{"compound": "ordered Mg0.75Zn0.25Te", "space_group": "P-43m", "method": "PBE", "average electronic part of the relative permittivity": 6.225, "direction-averaged n(0)": 2.495, "birefringence Δn (ne − no)": 0.000}
{"compound": "CsB3H3", "space_group": "Fm-3m", "method": "PBEsol", "average electronic part of the relative permittivity": 2.878, "direction-averaged n(0)": 1.697, "birefringence Δn (ne − no)": 0.000}
{"compound": "Sc5AlN6", "space_group": "P31m", "method": "PBE", "remark": "doubtful", "average electronic part of the relative permittivity": 7.259, "direction-averaged n(0)": 2.694}
{"compound": "ordered Hf0.25Zr0.25Ti0.5O2", "space_group": "Pm", "method": "PBEsol", "average electronic part of the relative permittivity": 3.654, "direction-averaged n(0)": 1.911}
{"compound": "CdInGaSe4", "space_group": "I-4", "method": "PBEsol", "remark": "doubtful", "average electronic part of the relative permittivity": 8.250, "direction-averaged n(0)": 2.872}
{"compound": "InGa2P3", "space_group": "Cmc2_1", "method": "PBE", "remark": "doubtful", "average electronic part of the relative permittivity": 10.67, "direction-averaged n(0)": 3.266}
{"compound": "SiO2", "space_group": "P1", "experiment": "SiO2 (amorphous): electronic permittivity 2.1; SiO2 (cristobalite): refractive index 1.487 (at 589 nm)", "method": "r2SCAN+D3(BJ)-ATM", "average electronic part of the relative permittivity": 1.981, "direction-averaged n(0)": 1.408}
{"compound": "ScBN2", "space_group": "Pmc2_1", "method": "PBEsol", "average electronic part of the relative permittivity": 7.388, "direction-averaged n(0)": 2.718}
{"compound": "ordered Sc0.5Al0.25In0.25N", "space_group": "Pmm2", "method": "PBEsol", "average electronic part of the relative permittivity": 8.540, "direction-averaged n(0)": 2.922}
{"compound": "La2SOTe", "space_group": "I-4m2", "method": "PBEsol", "average electronic part of the relative permittivity": 8.269, "direction-averaged n(0)": 2.876}
{"compound": "ordered Mg0.5Cd0.5S0.5Se0.5", "space_group": "R3m", "method": "PBE", "average electronic part of the relative permittivity": 5.348, "direction-averaged n(0)": 2.312}
{"compound": "PbTiO3", "space_group": "I4/mcm", "experiment": "PbTiO3 (P4mm): electronic permittivity 6.25, refractive index 2.668 (ceramic, at 633 nm, 300 K, ellipsometry)", "method": "PBEsol", "average electronic part of the relative permittivity": 8.646, "direction-averaged n(0)": 2.941}
{"compound": "ScAl2In3N6", "space_group": "Cm", "method": "PBEsol", "remark": "doubtful", "average electronic part of the relative permittivity": 6.678, "direction-averaged n(0)": 2.584}
{"compound": "Zn2ScInAl2O8", "space_group": "C2/m", "method": "PBEsol", "average electronic part of the relative permittivity": 4.092, "direction-averaged n(0)": 2.023}
{"compound": "KHF2", "space_group": "I4/mcm", "experiment": "refractive index 1.342 (single crystal, at 589 nm, along c)", "method": "LDA", "average electronic part of the relative permittivity": 2.027, "direction-averaged n(0)": 1.424, "birefringence Δn (ne − no)": -0.021}
{"compound": "ZnIn2Te4", "space_group": "I-4", "method": "PBE", "remark": "doubtful", "average electronic part of the relative permittivity": 10.15, "direction-averaged n(0)": 3.185}
{"compound": "Sn2GeSi9", "space_group": "Cm", "method": "PBEsol", "remark": "doubtful", "average electronic part of the relative permittivity": 14.95, "direction-averaged n(0)": 3.867}
{"compound": "ordered PbGe0.5Si1.5C3", "space_group": "P31m", "method": "PBEsol", "average electronic part of the relative permittivity": 9.468, "direction-averaged n(0)": 3.077}
{"compound": "BaSrTiSnO6", "space_group": "F-43m", "method": "LDA", "average electronic part of the relative permittivity": 5.079}
{"compound": "ordered In0.5Ga0.5AlSe3", "space_group": "P1", "method": "PBEsol", "remark": "doubtful", "average electronic part of the relative permittivity": 7.443, "direction-averaged n(0)": 2.728}
{"compound": "CdTa2O6", "space_group": "C2/m", "method": "PBEsol", "average electronic part of the relative permittivity": 4.540, "direction-averaged n(0)": 2.131}
{"compound": "cubic RbZnF3", "experiment": "refractive index 1.508 (powder, at 589 nm, grain immersion)", "method": "PBE", "average electronic part of the relative permittivity": 2.480, "direction-averaged n(0)": 1.575, "birefringence Δn (ne − no)": 0.000}
{"compound": "K4AgAuP2", "space_group": "C2/m", "method": "PBEsol", "remark": "doubtful", "average electronic part of the relative permittivity": 7.115, "direction-averaged n(0)": 2.667}
{"compound": "ordered Al0.25Ga0.75As0.75P0.25", "space_group": "R3m", "method": "PBEsol", "remark": "doubtful", "average electronic part of the relative permittivity": 12.03, "direction-averaged n(0)": 3.468}